Calculations on CsPbClI2 in Pmmm with DFT-PBE yield an atomic volume of 45.7 Å³ per atom.
With MACE-MPA-0+D3(BJ) (machine-learned potential), we obtain for SnGeSe4 in P-421m an atomic volume of 25.3 Å³ per atom.
Calculations on cubic barium metastannate in Pm-3m with DFT-PBEsol yield an atomic volume of 14.7 Å³ per atom. When it is measured, the volume is 13.87 Å³/atom (diffraction).
Calculations on δ′-niobium(III) nitride with DFT-PBEsol yield an atomic volume of 10.5 Å³ per atom. Measurements on NbN (P63/mmc) find a volume of 10.55 Å³/atom (diffraction).
With DFT-PBEsol, we obtain for HfNbN2 in P4/mmm an atomic volume of 10.9 Å³ per atom.
Calculations on Ni3Cu3Sn2 in R3m with PET-OMat-S (machine-learned potential) yield an atomic volume of 13.6 Å³ per atom.
With PET-MAD-S 1.6 (machine-learned potential), we obtain for SrCuSb in P63/mmc (+3% biaxial strain in the (0001) plane) an atomic volume of 27.1 Å³ per atom.
With rVV10, we obtain for AgNi3Al4 in P4/mmm an atomic volume of 13.3 Å³ per atom.
Calculations on TiSiC2 in P3m1 (at 3 GPa) with PET-MAD-S 1.6 (machine-learned potential) yield an atomic volume of 11.4 Å³ per atom.
Calculations on Mg2InGa3O8 in R-3m (+1.6% (0001) biaxial strain) with DFT-PBEsol yield an atomic volume of 11.3 Å³ per atom.
With PET-OMAD-S (machine-learned potential), we obtain for In2AlPSb2 in Cm (+0.8% (001) biaxial strain) an atomic volume of 29.3 Å³ per atom.
Calculations on Ti2HfO5 in Cm with DFT-PBEsol yield an atomic volume of 11.6 Å³ per atom.
Calculations on LuBiAl2O6 in Fm-3m (P = 6 GPa) with DFT-PBE yield an atomic volume of 10.2 Å³ per atom.
Calculations on Mg2AlTaO6 in P4/mmm with DFT (LDA) yield an atomic volume of 10.9 Å³ per atom.
With PET-OMat-S (machine-learned potential), we obtain for In2Ga2PSb3 in Amm2 (+2.4% biaxial strain in the (001) plane) an atomic volume of 31.4 Å³ per atom.
Calculations on tsumoite (bismuth monotelluride) with GFN1-xTB (tight binding) yield an atomic volume of 30.9 Å³ per atom. In experiments on it, the volume is 33.89 Å³/atom (diffraction).
Calculations on CoPt3GeSi3 in Pm (+0.75% uniaxial strain along [100]) with PET-OMat-S (machine-learned potential) yield an atomic volume of 14.8 Å³ per atom.
With DFT-PBEsol, we obtain for HfTiSi2 in P21/m (-0.8% (001) biaxial strain) an atomic volume of 15.5 Å³ per atom.
Calculations on AlGa5P6 in Cm (+2% (100) biaxial strain) with DFT-PBE yield an atomic volume of 21.5 Å³ per atom.
With revPBE, we obtain for Pb2SrHfO6 in Fm-3m an atomic volume of 17.6 Å³ per atom.
Calculations on hexagonal Mg2Ni (+1.2% (10-10) biaxial strain) with EAM (force field) yield an atomic volume of 19.4 Å³ per atom. Experimentally, unstrained Mg2Ni (P6222) has a volume of 17.25 Å³/atom (diffraction).
Calculations on dinickel germanide (Ni2Ge) in Pnma with DFT-PBE yield an atomic volume of 12.0 Å³ per atom.
With DFT (LDA), we obtain for Ga5P2As2Sb in R3m an atomic volume of 22.2 Å³ per atom.
Calculations on GeSnO4 in Cmmm with AM05 yield an atomic volume of 11.1 Å³ per atom.
With DFT-PBEsol, we obtain for Pb2ZnS2Se in P3m1 an atomic volume of 22.9 Å³ per atom.
With DFT-PBEsol, we obtain for Ag6InSn in P4/mmm (-4.5% (001) biaxial strain) an atomic volume of 17.4 Å³ per atom.
Calculations on Ni2As2VO8 in P21/c with PBE+U yield an atomic volume of 12.2 Å³ per atom.
With PET-OMAD-S (machine-learned potential), we obtain for K5RbS6 in Amm2 an atomic volume of 30.2 Å³ per atom.
Calculations on ScAgO3 in P63cm with PET-OMAD-S (machine-learned potential) yield an atomic volume of 12.1 Å³ per atom.
With PBE+D3(BJ), we obtain for ZrNCl in R-3m (at 3 GPa) an atomic volume of 16.3 Å³ per atom. Experiment gives ZrNCl (R-3m) at ambient pressure a volume of 17.29 Å³/atom (diffraction).
Calculations on Fe2RhCo in Cmcm (+3% (001) biaxial strain) with DFT-PBE yield an atomic volume of 13.0 Å³ per atom.
With DFT-PBE, we obtain for Ti5V2C2N5 in R3m (+3% biaxial strain in the (0001) plane) an atomic volume of 9.9 Å³ per atom.